Calculated properties

At the PBEsol level, Mn3ZnCo2Ga2N2 [#69] shows a net magnetization of 0.45 Bohr magnetons per atom.
When SnSSe (alloy, P-3m1) is measured, the band gap is 1.59 eV (nanostructure, diffuse reflectance). At the LAK level, niobium on the tin site (Nb(Sn)) (next to 2 S and 4 Se) in SnSSe [#12] (25% Nb) shows a calculated largest energy gap near the Fermi level of 0.286 eV and a calculated energy separation between the highest filled and lowest empty states of 0.000 eV.
At the PET-OMat-S (machine-learned potential) level, iodine on the tellurium site (I(Te)) (site 1 of 3) in a sheet of ordered Sb2S1.5Te1.5 (1 in 6) shows a substitutional energy of 0.03 eV.
According to revPBE, rock salt MgSe(001) surface [#225] (13.6 Å film) has an E_vac − E_CBM of 3.37 eV.
According to PBEsol, S substituting for N (next to 3 Mo and 3 Nb) in Nb2MoN3 [P-6m2] (1 in 12) has a unit cell dimension a of 2.945 Å, a c of 8.605 Å, an average of the 6 shortest interatomic distances from the doping site of 2.323 Å and a volumetric strain based on volume per atom of 3.602 %.
According to EAM (force field), Pd2Au3Ag(100) surface [#12] (9.3 Å film) has a surface energy σ of 1.10 J/m^2.
At the SCAN level, a neutral boron-site vacancy (V(B)) in AlB2-type ZrB2 (24-atom cell) shows a density of states N(E) averaged over approximately EF ± 0.4 eV of 0.254 states/eV per atom.
At the vdW-DF-cx level, a free-standing 2D crystal of CdCl2 [#166] (1 layer) shows an energy of cleavage of 0.29 J/m^2.
According to PBE, Te substituting for Br in Cs2SnBr2I4 [I4/mmm] (1 in 8) has a substitutional energy of 2.20 eV.
According to revTPSS, the (11-20) surface of Li4SSe [R-3m] (4.2 Å film) has a calculated minimum direct energy gap of 3.633 eV.
According to PBE, RuIr [#187] has a density of states N(E) averaged over approximately EF ± 0.2 eV of 0.868 states/eV per atom and an avg. Fermi velocity vF of 5.607 10⁵ m/s.
At the MACE-MPA-0 (machine-learned potential) level, ScCu2InO4 [P-3m1] shows a softest optical mode frequency at q = 0 (negative if unstable) of 36.12 cm-1.